Calculated properties

According to DFT-HSE06, Be2OS in I-42d has a theoretical E_g^dir of 4.75 eV.
When Li2IrO3 (C2/m) is measured, the band gap is 0.34 eV (optical conductivity onset). According to DFT-HSE06, monoclinic Li2IrO3 in P21/m has a theoretical E_g^dir of 1.57 eV and a theoretical energy gap including spin-orbit interaction of 1.40 eV.
According to DFT-HSE06, triclinic W18O53(O2) in P-1 has a theoretical E_g^dir of 2.45 eV.
According to r2SCAN+rVV10, monoclinic Cs2TeSe4 in C2 has a theoretical E_g^dir of 0.85 eV.
Experiment gives Na2Se (CaF2 type, Fm-3m) a density of 2.58 g/cm³. At the HSE06+D3 level, hexagonal Na2Se in P63/mmc shows a theoretical E_g^dir of 2.71 eV, a theoretical energy gap including spin-orbit interaction of 2.58 eV, a volumetric mass density of 2.83 g/cm^3 and a ΔE vs. competing phases of 182 meV/atom.
According to DFT-HSE06, trigonal Ba2(BO3)I in P-3m1 has a theoretical E_g^dir of 5.27 eV.
According to HSE06+D3, monoclinic Cu2HgSiTe3S in Cm has a theoretical E_g^dir of 1.04 eV, a theoretical energy gap including spin-orbit interaction of 0.79 eV, a volumetric mass density of 6.53 g/cm^3 and a ΔE vs. competing phases of 37 meV/atom.
At the DFT-HSE06 level, rhombohedral Pb2GaTaO6 in R3 shows a theoretical E_g^dir of 4.01 eV and a theoretical energy gap including spin-orbit interaction of 3.66 eV.
According to DFT-HSE06, cubic In4SiTe4 in Pa-3 has a theoretical E_g^dir of 1.36 eV.
In experiments on Bi2PdO4 (P4/ncc), the density is 8.93 g/cm³ (tetragonal, Bi2CuO4 type, X-ray density, X-ray diffraction). According to DFT-HSE06, tetragonal Bi2PdO4 in P4/ncc has a theoretical E_g^dir of 2.18 eV, a volumetric mass density of 8.68 g/cm^3 and a ΔE vs. competing phases of -21 meV/atom.
At the DFT-HSE06 level, monoclinic LuZnGaO4 in P2/m shows a theoretical E_g^dir of 4.09 eV, a volumetric mass density of 7.39 g/cm^3 and a ΔE vs. competing phases of 30 meV/atom.
According to DFT-HSE06, orthorhombic CaTi4Sn3O12 in Pmmn has a theoretical E_g^dir of 2.81 eV.
At the r2SCAN+U+rVV10 level, trigonal Ba2NiF6 in P-3m1 shows a theoretical E_g^dir of 5.48 eV.
At the DFT-HSE06 level, NaScSiO4 in Pnma shows a theoretical E_g^dir of 6.47 eV.
According to DFT-HSE06, orthorhombic Ba2InSbTe2 in Pnma has a theoretical E_g^dir of 0.91 eV, a volumetric mass density of 5.56 g/cm^3 and a ΔE vs. competing phases of 120 meV/atom.
According to DFT-HSE06, triclinic Li2Cr2O7 in P-1 has a theoretical E_g^dir of 3.85 eV.
At the DFT-HSE06 level, monoclinic LiAg3PbTiO6 in C2 shows a theoretical E_g^dir of 2.16 eV and a theoretical energy gap including spin-orbit interaction of 2.16 eV.
According to DFT-HSE06, triclinic Na8GaAl4HSi6BO26F in P1 has a theoretical E_g^dir of 5.02 eV and a theoretical energy gap including spin-orbit interaction of 5.02 eV.
At the DFT-HSE06 level, MgCd3Sb8Si2Br16 in P-3m1 shows a theoretical E_g^dir of 0.87 eV.
According to DFT-HSE06, monoclinic Ag4HgGe2S7 in Cc has a theoretical E_g^dir of 1.73 eV.
According to DFT-HSE06, rhombohedral AgRh3V2O10 in R-3m has a theoretical E_g^dir of 2.19 eV.
In experiments on SrZnO2 (Pnma), the band gap is 3.95 eV (nanostructure, optical absorption edge). According to DFT-HSE06, orthorhombic SrZnO2 in Pnma has a theoretical E_g^dir of 3.85 eV.
According to DFT-HSE06, trigonal Mg2CdSe3 in P-3m1 has a theoretical E_g^dir of 2.49 eV.
At the DFT-HSE06 level, hexagonal Y2Mg3N4 in P63/mmc shows a theoretical E_g^dir of 2.67 eV and a theoretical energy gap including spin-orbit interaction of 2.28 eV.
According to r2SCANh, monoclinic Bi4Ge5O14(CO4) in Pm has a theoretical E_g^dir of 4.42 eV, a volumetric mass density of 6.25 g/cm^3 and a ΔE vs. competing phases of 80 meV/atom.
According to HSE06+D3, trigonal BaIn2SiSe2S4 in P31 has a theoretical E_g^dir of 3.02 eV, a theoretical energy gap including spin-orbit interaction of 3.00 eV, a volumetric mass density of 4.51 g/cm^3 and a ΔE vs. competing phases of 21 meV/atom.
According to r2SCAN+rVV10, AgZn2AlTe4 in P-42m has a theoretical E_g^dir of 1.21 eV.
At the DFT-HSE06 level, tetragonal KHg2AlS4 in I-42m shows a theoretical E_g^dir of 1.00 eV and a theoretical energy gap including spin-orbit interaction of 0.86 eV.
According to DFT-HSE06, triclinic TlBi4V5W4O32 in P1 has a theoretical E_g^dir of 2.51 eV and a theoretical energy gap including spin-orbit interaction of 2.00 eV.
At the DFT-HSE06 level, rhombohedral Bi4TeSe4S in R-3m shows a theoretical E_g^dir of 0.76 eV.
At the DFT-HSE06 level, triclinic CuMg(SO4)F in P-1 shows a theoretical E_g^dir of 4.22 eV.
At the DFT-HSE06 level, monoclinic Sr3Ca3Pb8S14 in Pm shows a theoretical E_g^dir of 2.44 eV.